Calculated properties

BaSrZr₂O₆ [P4/mmm] (+1.2% biaxial strain in the (001) plane) was studied in PBE0@PBE, where its computed energy gap equals 5.72 eV.
In experiments on SiO2 (P42/mnm), the optical gap is 8.75 eV (single crystal, 290 K, optical absorption threshold). stishovite (SiO₂) [P4₂/mnm] was studied in PBE0@PBE, where its computed Eg (direct) equals 7.901 eV.
Sc₂InAl₂N₅ [Immm] (-3% uniaxial strain along [100]) was studied in r2SCAN meta-GGA, where its cell length a equals 3.001 Å, its unit-cell parameter b equals 4.493 Å, its cell length c equals 15.41 Å, its mass density equals 5.254 g/cm3, its mean nearest-neighbour distance equals 2.092 Å and its smallest first-neighbour distance of scandium equals 2.103 Å.
Within GGA-PBEsol, Al₄NPAs₂ [Cm] (remark: doubtful: it includes the strain energy of another functional's geometry) is found to have a heat of formation of -0.58 eV/atom.
Ga₂Al₃Sb₄As [Imm2] was studied in r2SCAN meta-GGA, where its effective mass of electrons equals 0.10 mₑ.
Within MACE-MPA-0 (machine-learned potential), elpasolite-type Cs₂AgInF₆ (+1.5% uniaxial strain along [001]) is found to have a V/N of 19.9 A^3/atom.
Within PET-OMat-S (machine-learned potential), TiNbAl₆ [C2/m] is found to have a heat of formation of -0.41 eV/atom.
Hf₂Nb₂MoC₅ [R3̄m] was studied in r2SCAN+rVV10, where its near-Fermi-level density of states (DOS, window half-width ≈ 0.2 eV) equals 0.304 states/eV per atom.